Calculated properties

HfFeCo3Ni3 (space group P4mm) was studied in DFT-PBE, where its cell volume per atom equals 12.1 A^3/atom.
An ultrathin sheet of Sn3GeS8 was studied in DFT-PBE, where its me* equals 0.40 mₑ.
Within PBE+D3, an ultrathin sheet of Bi2Te2Se is found to have an electron affinity (EA) of 4.58 eV.
Co2PtNi (space group Pmmm) was studied in DFT (LDA), where its net spin moment equals 1.07 Bohr magnetons per atom.
Mg3CdF8 (space group Cmmm) (+1.5% strain applied along the [100] axis) was studied in DFT-PBEsol, where its cell volume per atom equals 12.1 A^3/atom.
Pt (platinum) was studied in DFT-PBE, where its density of states N(E) averaged over approximately EF ± 0.2 eV equals 1.884 states/eV per atom, its mean Fermi velocity ⟨vF⟩ equals 4.086 10⁵ m/s, its Hill shear modulus equals 51.83 GPa, its E_Hill equals 145.3 GPa, its elastic stiffness constant C11 equals 301.0 GPa and its elastic stiffness constant C12 equals 218.9 GPa. Measurements on it find a shear modulus of 61 GPa (fcc), a Young's modulus of 172 GPa (in tension), a C11 of 346.7 GPa (cubic, single crystal) and a C12 of 251 GPa (fcc).
Pr2MnTiO6 (space group Fm-3m) was studied in DFT-PBEsol (remark: not the ground state), where its largest local magnetic moment (spin contribution) equals 2.152 μ_B.
LiPt3 (space group Pm-3m) was studied in DFT-PBEsol, where its elastic stiffness constant C44 equals 126.9 GPa, its Poisson's ratio from the Hill-averaged bulk and shear moduli equals 0.300, its speed of sound (longitudinal, polycrystalline) equals 4.434 km/s, its polycrystalline shear wave velocity equals 2.369 km/s and its elastic Debye temperature θD equals 326.9 K.
27R-SiC (space group R3m) was studied in GFN1-xTB (tight binding), where its cell volume per atom equals 11.3 A^3/atom. Experiment gives it a volume of 10.34 Å³/atom (27-layer polytype, diffraction).
Within DFT-PBE, In4GaSb5 (space group R3m) (+1% uniaxial strain along [11-20]) is found to have a strain-induced change in total energy of 0.552 meV per atom and a uniaxial stress (+ tensile, − compressive) of 0.515 GPa.
InTiO3 (space group Pm-3m) was studied in DFT-r2SCAN, where its bulk modulus equals 195 GPa.
Within DFT-PBE, Ta2CN (space group C2/m) is found to have an E_f of -0.81 eV/atom.
Within DFT-r2SCAN, Hf3ZrO8 (space group I-42m) is found to have a cell volume per atom of 11.1 A^3/atom.
RuPtNiSi6 (space group P3m1) was studied in PW91, where its cell volume per atom equals 15.1 A^3/atom.
rock-salt zirconium(III) nitride (space group Fm-3m) was studied in DFT-PBE (remark: doubtful), where its total density of states (TDOS) at EF equals 0.346 states/eV per atom and its mean Fermi velocity ⟨vF⟩ equals 9.983 10⁵ m/s.
Within rev-vdW-DF2, Sn4SSe2Te (space group Pm) is found to have an E_f of -0.44 eV/atom.
Within rigid-ion Morse (force field), Zn4GeSiO8 (space group I-4) (-1% uniaxial strain along [110]) is found to have a strain-induced change in total energy of 0.334 meV per atom and a uniaxial stress (+ tensile, − compressive) of -0.898 GPa.
Within PET-OMat-S (machine-learned potential), PtPdNi2 (space group R3m) is found to have an elastic stiffness constant C44 of 68.60 GPa, a Poisson's ratio from the Hill-averaged bulk and shear moduli of 0.324, a speed of sound (longitudinal, polycrystalline) of 4.831 km/s, a polycrystalline shear wave velocity of 2.463 km/s and an elastic Debye temperature θD of 346.2 K.
Within PBE+D3(BJ), tetragonal bismuth(III) oxychloride (space group P4/nmm) (+4.5% [110] uniaxial strain, lateral dimensions fixed) is found to have a strain-induced change in total energy of 16.26 meV per atom and a uniaxial stress (+ tensile, − compressive) of 6.122 GPa.
alpha-hafnium metal was studied in DFT-PBE, where its cell volume per atom equals 22.4 A^3/atom. Experiment gives Hf (P63/mmc) a volume of 22.35 Å³/atom (diffraction).
Within DFT-r2SCAN, AuAg2CuIn12 (space group Pmm2) (external pressure of 0.5 GPa) is found to have a maximum distance from In to its first-shell neighbors of 3.341 Å and a volume strain εV of -0.941 %.
Se (elemental selenium) (space group Pm-3m) was studied in CHGNet 0.3.0 (machine-learned potential), where its speed of sound (longitudinal, polycrystalline) equals 4.202 km/s, its polycrystalline shear wave velocity equals 1.405 km/s and its elastic Debye temperature θD equals 170.3 K. Experimentally, Se (amorphous) has a longitudinal speed of sound of 1.84 km/s (ultrasonic) and a transverse speed of sound of 0.96 km/s (290 K). Experimentally, Se (trigonal, P3121) has a Debye temperature of 151 K (measured at about half the Debye temperature).
Within DFT-PBEsol, CoCuTe4 (space group P21/c) (+3% biaxial strain in the (001) plane) is found to have a maximum distance from Cu to its first-shell neighbors of 2.871 Å and a lattice strain perpendicular to the (001) planes of -1.600 %.
Within DFT-PBEsol, Sc3C2F (space group P-3m1) (17% unlike-species pairs, P-3m1 ordering) is found to have an E_f of -1.05 eV/atom.